Computed values

Within DFT-LDA, AlInScN3 [P3m1, No. 156] (under biaxial strain of -0.75% in the (10-10) plane) is found to have a length of lattice vector c of 7.496 Å, a D_calc of 6.109 g/cc, an average nearest-neighbor distance of 2.141 Å, a shortest In–neighbor distance in the first coordination shell of 2.243 Å, a distance from indium to the furthest atom in its first coordination sphere of 2.289 Å and a strain component in the direction normal to (10-10) of 0.482 %.

Ga3NO3 [P63/m, No. 176] (under biaxial strain of -2.4% in the (10-10) plane) was studied in DFT (PBEsol), where its length of lattice vector c equals 3.035 Å, its D_calc equals 5.048 g/cc, its average nearest-neighbor distance equals 1.842 Å, its shortest Ga–neighbor distance in the first coordination shell equals 1.819 Å, its distance from gallium to the furthest atom in its first coordination sphere equals 1.893 Å and its strain component in the direction normal to (10-10) equals 2.391 %.

Within DFT (PBEsol), ordered Ba0.5Sr0.5TaO3 [P4/mmm, No. 123] (under uniaxial strain of +0.8% in the [100] direction) is found to have a length of lattice vector c of 8.088 Å, a D_calc of 8.483 g/cc, an average nearest-neighbor distance of 2.186 Å, a shortest Ta–neighbor distance in the first coordination shell of 1.997 Å, a distance from tantalum to the furthest atom in its first coordination sphere of 2.047 Å and an average transverse strain of -0.191 %.

Within DFT (PBEsol), Ba2SrTi3O9 [P4mm] (-1.5% biaxial strain in the (100) plane) is found to have a length of lattice vector c of 11.83 Å, a D_calc of 5.906 g/cc, an average nearest-neighbor distance of 2.084 Å, a shortest Ba–neighbor distance in the first coordination shell of 2.762 Å, a distance from barium to the furthest atom in its first coordination sphere of 2.872 Å and a strain component in the direction normal to (100) of 1.018 %.

ordered GaP0.4As0.6 [I-4m2, No. 119] (under uniaxial strain of +1% in the [100] direction) was studied in DFT (PBE), where its length of lattice vector c equals 28.11 Å, its D_calc equals 4.656 g/cc, its average nearest-neighbor distance equals 2.442 Å, its shortest Ga–neighbor distance in the first coordination shell equals 2.409 Å, its distance from gallium to the furthest atom in its first coordination sphere equals 2.480 Å and its average transverse strain equals -0.210 %.

Within r2SCAN meta-GGA, ordered Sn0.75Si0.25O2 [R-3, No. 148] (under uniaxial strain of +3% in the [11-20] direction) is found to have a length of lattice vector c of 8.767 Å, a D_calc of 6.941 g/cc, an average nearest-neighbor distance of 1.910 Å, a shortest Sn–neighbor distance in the first coordination shell of 2.002 Å, a distance from tin to the furthest atom in its first coordination sphere of 2.194 Å and an average transverse strain of -0.778 %.

ordered PbSe0.25Te0.75 [R-3m, No. 166] (under uniaxial strain of -3% in the [11-20] direction) was studied in DFT (PBE), where its length of lattice vector c equals 45.39 Å, its D_calc equals 7.995 g/cc, its average nearest-neighbor distance equals 3.199 Å, its shortest Pb–neighbor distance in the first coordination shell equals 3.113 Å, its distance from lead to the furthest atom in its first coordination sphere equals 3.271 Å and its average transverse strain equals 0.952 %.

When unstrained TiO2 (rutile, P42/mnm) is measured, a = 4.594, c = 2.959 Å and the density is 4.2 g/cm³. Within DFT (PBEsol), rutile (TiO2) (under uniaxial strain of +1% in the [100] direction) is found to have a length of lattice vector c of 2.939 Å, a D_calc of 4.261 g/cc, an average nearest-neighbor distance of 1.944 Å, a shortest O–neighbor distance in the first coordination shell of 1.944 Å, a distance from oxygen to the furthest atom in its first coordination sphere of 1.982 Å and an average transverse strain of -0.386 %.

Within DFT (PBEsol), ordered Sn0.75Ge0.25Te [R3m, No. 160] (under biaxial strain of +2.4% in the (10-10) plane) is found to have a length of lattice vector c of 11.09 Å, a D_calc of 6.333 g/cc, an average nearest-neighbor distance of 2.943 Å, a shortest Te–neighbor distance in the first coordination shell of 2.850 Å, a distance from tellurium to the furthest atom in its first coordination sphere of 3.459 Å and a strain component in the direction normal to (10-10) of -2.064 %.

Experimentally, unstrained HfFeGe (P-62m) has c = 3.733 Å (Guinier powder X-ray diffraction). Within DFT (PBEsol), HfFeGe [P-62m] (-3% biaxial strain in the (10-10) plane) is found to have a length of lattice vector c of 3.574 Å, a D_calc of 11.94 g/cc, an average nearest-neighbor distance of 2.471 Å, a shortest Fe–neighbor distance in the first coordination shell of 2.342 Å, a distance from iron to the furthest atom in its first coordination sphere of 2.975 Å and a strain component in the direction normal to (10-10) of 2.923 %.

In experiments on C (P63/mmc), a = 2.46, c = 6.7 Å (graphite, 300 K). graphite (C) [P63/mmc, No. 194] was studied in rVV10 (remark: doubtful), where its length of lattice vector c equals 6.734 Å.

Within DFT (PBE), GaAuSTe [R3m, No. 160] (remark: doubtful) is found to have a length of lattice vector c of 20.64 Å and a mean radius of the first coordination shell around the gallium site of 2.288 Å.

Within DFT-LDA, SbFeO3 [R3m, No. 160] (under uniaxial strain of +1.5% in the [1-100] direction) is found to have a length of lattice vector c of 6.714 Å, a D_calc of 6.657 g/cc, an average nearest-neighbor distance of 1.929 Å, a shortest O–neighbor distance in the first coordination shell of 1.884 Å, a distance from oxygen to the furthest atom in its first coordination sphere of 2.091 Å and an average transverse strain of -0.444 %.

In experiments on unstrained LiZnSb (GaGeLi type, P63mc), the density is 5.222 g/cm³. LiZnSb [P4/nmm] (+1.5% biaxial strain in the (100) plane) was studied in r2SCAN meta-GGA, where its length of lattice vector c equals 6.944 Å, its D_calc equals 5.019 g/cc, its average nearest-neighbor distance equals 2.793 Å, its shortest Sb–neighbor distance in the first coordination shell equals 2.741 Å and its distance from antimony to the furthest atom in its first coordination sphere equals 3.100 Å.

In the lab, unstrained SiC (33R, R3m) shows a = 3.073, c = 82.94 Å. In the lab, unstrained SiC (phase not stated) shows a density of 3.22 g/cm³ (whisker). 33R-SiC [R3m] (-1% uniaxial strain along [1-100]) was studied in DFT (PBE), where its length of lattice vector c equals 83.59 Å, its D_calc equals 3.194 g/cc, its average nearest-neighbor distance equals 1.885 Å, its shortest C–neighbor distance in the first coordination shell equals 1.884 Å, its distance from carbon to the furthest atom in its first coordination sphere equals 1.903 Å and its average transverse strain equals 0.147 %.

Within DFT (PBEsol), HfSi2N4 [R3m, No. 160] (under biaxial strain of -3% in the (11-20) plane) is found to have a length of lattice vector c of 14.34 Å, a D_calc of 7.051 g/cc, an average nearest-neighbor distance of 1.846 Å, a shortest Hf–neighbor distance in the first coordination shell of 1.963 Å, a distance from hafnium to the furthest atom in its first coordination sphere of 2.116 Å and a strain component in the direction normal to (11-20) of 3.284 %.